Calculated properties

Crystal	Space group	Case	Method	Remark	Result	measured
ordered Ge0.5Si0.5O2	I-4m2	in the ZrSiO4 lattice	GGA-PBEsol	doubtful	hole mass (harmonic mean over directions) 5.257 m_e	-
Nb2O5	Pmm2	-	GGA-PBEsol	-	volume 12.3 Å³ per atom	Nb2O5 (C2/c): volume 11.91 Å³/atom (diffraction)
1T-NbSe2	P-3m1	-	r²SCAN+rVV10	without LO-TO splitting	top optical phonon 309 cm⁻¹	-
Ge2SiN4	Cc	(010) in-plane biaxial strain of -1.5%	PBE0@PBE	-	theoretical band gap 4.83 eV	-
GaB3N2P2	Pmm2	at 4 GPa	LDA	-	theoretical band gap 0.44 eV	-
MgZn2O3	P3m1	-	GGA-PBE	-	volume 12.3 Å³ per atom	-
NaBiSSe	R3m	-	GGA-PBE	-	elastic constant C33 52.33 GPa; elastic constant C44 20.14 GPa; Poisson's ratio (Hill average) 0.252; longitudinal speed of sound in a polycrystal 3.493 km/s; transverse speed of sound in a polycrystal 2.011 km/s; elastic Debye temperature 224.4 K	-
HfNbN2	R-3m	-	LAK	-	density of states within about 0.2 eV of the Fermi level 0.318 states/eV per atom; mean Fermi velocity 8.464 10⁵ m/s	-
corundum-type V2O3	R-3c	-	GGA-PBE	-	lattice constant a 4.859 Å; lattice constant c 14.33 Å; density 5.095 g/cm³; mean distance to the nearest neighbour 1.972 Å	a = 4.952, c = 14.005 Å (corundum, 298 K), density 4.87 g/cm³ (corundum, given as specific gravity)
CaCoB3O7	Cmme	-	PBE+U	-	net moment 0.00 μB per atom	-
ordered Zr1.5Ti1.5C2	P3m1	-	GGA-PBE	doubtful: it includes the strain energy of another functional's geometry	energy of formation -0.70 eV per atom	-
ZnSnCTe	I2_12_12_1	(001) in-plane biaxial strain of -1%	GGA-PBE	-	volume 22.1 Å³ per atom	-
scheelite-type HfGeO4	-	(001) in-plane biaxial strain of +1.5%	GGA-PBEsol	-	mean electron mass 0.74 electron masses	-
Cu3Au-type PtCu3	-	in the PtNi3 lattice	revPBE	-	density of states within about 0.2 eV of the Fermi level 0.437 states/eV per atom	-
ordered In0.4Ga0.6As	R3m	-	PET-OMat-S (machine-learned potential)	without LO-TO splitting	top optical phonon 249 cm⁻¹	In0.4Ga0.6As (alloy, F-43m): highest zone-centre phonon 260 cm⁻¹ (far-infrared reflectivity)
SnSi2Ge3	I-4m2	-	GGA-PBE	doubtful: it includes the strain energy of another functional's geometry	energy of formation 0.08 eV per atom	-
ordered Sn0.5Ge0.25Si0.25	P3m1	under biaxial strain of +1.5% in the (0001) plane, other dimensions fixed	HSE	-	theoretical band gap 0.00 eV	-
Ti4CN3	Pm-3m	at 10 GPa	PET-MAD-S 1.6 (machine-learned potential)	-	volume 9.4 Å³ per atom	-
CuAu2AgSn4	P2/m	-	GGA-PBEsol	-	density of states within about 0.2 eV of the Fermi level 0.332 states/eV per atom	-
BaPbSr2Hf4O12	I4/mmm	at 5 GPa	PET-MAD-S 1.6+D3(BJ) (machine-learned potential)	-	volume 13.6 Å³ per atom	-
BaZrS3	P6_3/mmc	-	rSCAN	doubtful: the gap is so narrow that the bands may be inverted	hole mass (harmonic mean over directions) 0.890 m_e	-
Pr2NiAs2	P6_3/mmc	-	GGA-PBE	-	lattice constant a 4.207 Å; lattice constant c 15.17 Å	-
Ir2Pd2Si3Ge	Pm	-	LDA	-	density of states within about 0.2 eV of the Fermi level 0.201 states/eV per atom	-
Pd5PtGe3	Amm2	(001) in-plane biaxial strain of +1.5%	GGA-PBEsol	-	density of states within about 0.2 eV of the Fermi level 0.240 states/eV per atom; energy relative to the unstrained cell 3.373 meV/atom; mean in-plane stress, positive in tension 2.294 GPa	-